Simulation summary

Task: estimate the HSE06 result for a neutral O vacancy (site 1 of 4) in HfW2TiO8 in Imm2 (36-atom cell, from the pure elements) (remark: doubtful: it includes the strain energy of another functional's geometry).
Answer: formation energy E<sub>f</sub> 5.68 eV

Q: What does SOGGA give for PtCu<sub>4</sub> in I4/m?
A: The DOS near E<sub>F</sub> (about ±0.2 eV) is 0.335 states/eV per atom.

Task: estimate the r2SCAN result for Pb<sub>2</sub>AlBiO<sub>6</sub> in Fm-3m (remark: doubtful).
Answer: hole conductivity effective mass (directional harmonic mean) 1.384 m0

Task: estimate the PET-OMat-S (machine-learned potential) result for a neutral Zr vacancy (8-fold site) in Zr<sub>10</sub>In<sub>3</sub>Bi<sub>3</sub> in P-62m (32-atom host supercell, chemical potentials taken from the elemental phases).
Answer: formation energy E<sub>f</sub> 1.58 eV

Q: What does HSE06 give for a neutral Si vacancy in BaMg<sub>4</sub>Ge<sub>2</sub>Si in P4/mmm (32-atom supercell)?
A: The DOS near E<sub>F</sub> (about ±0.4 eV) is 0.192 states/eV per atom.

Q: What does HSE06 give for In<sub>8</sub>Ga<sub>4</sub>Sb<sub>5</sub>P<sub>7</sub> in C2 (remark: doubtful: it includes the strain energy of another functional's geometry)?
A: The formation energy is -0.26 eV atom⁻¹.

Q: What does rev-vdW-DF2 give for Zr<sub>2</sub>Pt<sub>2</sub>S<sub>3</sub>Se<sub>5</sub> in Pm?
A: The formation energy is -0.93 eV atom⁻¹.

Q: What does DD-r2SCANH give for palmierite-type Ba<sub>3</sub>Nb<sub>2</sub>O<sub>8</sub>?
A: The theoretical largest E<sub>g</sub> near the Fermi energy is 7.529 eV and the theoretical electronic gap between occupied and empty levels is 7.529 eV.

Q: What does LDA give for the (100) Hg<sub>5</sub>S<sub>2</sub>Te<sub>3</sub> surface in I-4m2 (4.4 Å thin film) (remark: doubtful: it includes the strain energy of another functional's geometry)?
A: The specific surface energy is 0.23 J/m².

Q: What does r2SCAN give for Pb<sub>7</sub>S<sub>2</sub>Se<sub>2</sub>Te<sub>3</sub> in P-1?
A: The theoretical bandgap is 0.73 eV.

Task: estimate the r2SCAN result for B substituting for C in Hf3AlCN in P-3m1 (1 in 8).
Answer: substitutional energy 1.43 eV

Task: estimate the r2SCAN result for Li2PtO3 in C2/m.
Answer: unit-cell edge length a 5.195 angstrom, lattice parameter b 8.986 angstrom and cell parameter along the c axis 5.071 angstrom
Experimentally, it has a = 5.184 Å (on the paper's own axes).